HISS gives thallium lead iodide in Cmcm (on the r2SCAN+rVV10 structure) a calculated Eg^dir of 3.01 eV. As measured, it has a band gap of 2.25 eV (single crystal).
MS2 predicts that bixbyite scandium oxide has a formation enthalpy of -3.69 eV atom⁻¹. Measurements on Sc2O3 (Ia-3) find a formation enthalpy of -1910.6 kJ/mol.
r²SCAN0 gives bismuthinite (bismuth sulfide) in Pnma a shear modulus (isotropic average) of 15.1 GPa, a tensile modulus (isotropic) of 38.3 GPa, a Poisson's ratio (polycrystalline average) of 0.269, a stiffness matrix element C11 of 28.8 GPa, a stiffness matrix element C12 of 15.3 GPa and a stiffness matrix element C13 of 12.8 GPa. Experiment gives it a Young's modulus of 41.5 GPa.
G0W0@r²SCAN predicts that BaZnOS in Cmcm (on the r2SCAN structure) has a calculated Eg^dir of 4.19 eV.
HSE06+D3 predicts that WB4 in P63/mmc has a stiffness matrix element C33 of 1105 GPa, a stiffness matrix element C44 of 197 GPa and a stiffness matrix element C66 of 246 GPa.
LAK predicts that B2 thallium bromide has a cell length a of 4.089 Å. In experiments on it, a = 3.986 Å (298 K).
HSE06+D3 predicts that α-tellurium dioxide has a cell length a of 4.766 Å and a lattice parameter c of 7.561 Å. Experiment gives TeO2 (P41212) a = 4.796, c = 7.626 Å (paratellurite, single crystal).
HSE06+D3 predicts that thallium bismuth sulfide in R-3m has a calculated E_gap of 0.74 eV. In the lab, TlBiS2 (R-3m) shows a band gap of 0.4 eV.
optB88-vdW gives LaIn3 in Pm-3m a formation enthalpy of -0.49 eV atom⁻¹. Experimentally, it has a formation enthalpy of -209 kJ/mol (AuCu3 type, 298 K, calorimetry).
PBEsol gives RbPSe6 in Pca21 an atomic volume of 28.1 Å3/atom. In experiments on it, the volume is 28.92 Å³/atom (293 K, diffraction).
LDA predicts that monoclinic zinc tungstate has a longitudinal wave velocity vl of 5.65 km/s, a shear-wave speed of 2.77 km/s and a θD of 420 K.
r²SCAN predicts that B2 YIr in Pm-3m has an atomic volume of 19.9 Å3/atom. As measured, YIr (Pm-3m) has a volume of 19.65 Å³/atom (diffraction).
r²SCANh predicts that brunogeierite (iron orthogermanate) has a cell length a of 8.391 Å. When it is measured, a = 8.411 Å (spinel).
BLYP gives BaDy2CuO5 in Pnma (remark: in its own antiferromagnetic order; 4f moments left out) a magnetic moment per atom of 0.00 μB per atom.
vdW-DF2 predicts that CaCl2-type CaBr2 in Pnnm has a cell length a of 6.655 Å, a cell parameter along the b axis of 7.070 Å and a lattice parameter c of 4.397 Å. Measurements on it find a = 6.584, b = 6.871, c = 4.342 Å (diffraction, on the paper's own axes).
PBE0 gives Ag2WO4 in Pnn2 a calculated E_gap of 4.08 eV. In experiments on it, the optical gap is 3.22 eV (at an unstated temperature, on a commercial sample).
PBEsol predicts that alpha-phosphorus sesquisulfide has a cell length a of 10.277 Å, a cell parameter along the b axis of 9.416 Å and a lattice parameter c of 14.223 Å. As measured, it has a = 10.456, b = 9.548, c = 13.625 Å (diffraction, on the paper's own axes).
rev-vdW-DF2 gives zinc-blende beryllium telluride a formation enthalpy of -0.38 eV atom⁻¹.
BEEF-vdW gives cobalt(II) bromide in P-3m1 a shear modulus (isotropic average) of 7.98 GPa, a tensile modulus (isotropic) of 20.7 GPa, a Poisson's ratio (polycrystalline average) of 0.296, a stiffness matrix element C11 of 52.3 GPa, a stiffness matrix element C12 of 20.5 GPa and a stiffness matrix element C13 of 5.4 GPa.
BEEF-vdW gives ilmenite-type cobalt titanate (remark: without LO-TO splitting) an ω_max(Γ) of 637 1/cm. As measured, it has a highest zone-centre phonon of 693 cm⁻¹ (ilmenite, single crystal, 300 K, polarized Raman scattering).
LAK predicts that zirconium triselenide in P21/m has a calculated E_gap of 1.11 eV. When ZrSe3 (P21/m) is measured, the optical gap is 1.25 eV (ZrSe3 type).
revPBE+D3 predicts that delafossite AgInO2 in R-3m has a formation enthalpy of -0.97 eV atom⁻¹.
HSEsol gives ErPdSb in F-43m a compression modulus of 107 GPa.
vdW-DF-cx gives CsCl-type TmCd a shear modulus (isotropic average) of 30.8 GPa, a tensile modulus (isotropic) of 80.5 GPa, a Poisson's ratio (polycrystalline average) of 0.306, a stiffness matrix element C11 of 88.6 GPa, a stiffness matrix element C12 of 59.3 GPa and a stiffness matrix element C13 of 59.3 GPa.
rev-vdW-DF2 predicts that Rh2Si in Pnma has a Rh spin magnetic moment ms of 0.00 μB.
revTPSS predicts that Sc3CrO6 in R-3 has a Cr spin magnetic moment ms of 2.38 μB.
revPBE gives MgTe2O5 in Pbcn (remark: of the electrons alone, at long wavelengths) a refractive index of 2.06 and a n_max − n_min of 0.126.
LAK predicts that rhombohedral bismuth telluride in R-3m has a cell length a of 4.536 Å and a lattice parameter c of 33.020 Å. As measured, it has a = 4.38, c = 30.5 Å (rhombohedral).
r²SCAN+D3 predicts that Li2Mo2O5(SeO3)2 in Pmn21 has a cell length a of 8.246 Å, a cell parameter along the b axis of 16.559 Å and a lattice parameter c of 19.109 Å.
revPBE predicts that barium nickel fluoride in Cmc21 has a static dielectric constant ε0 of 13.6.
B3LYP gives Y3Fe5O12 in Ia-3d a Fe spin magnetic moment ms of 3.96 μB. Experimentally, Y3Fe5O12 (Ia-3d) has an ordered moment of 3.75 μB (garnet, for Fe, octahedral (a) site, polarized neutron diffraction).
SCAN gives spinel-type potassium tetracyanocadmate a formation enthalpy of -0.11 eV atom⁻¹.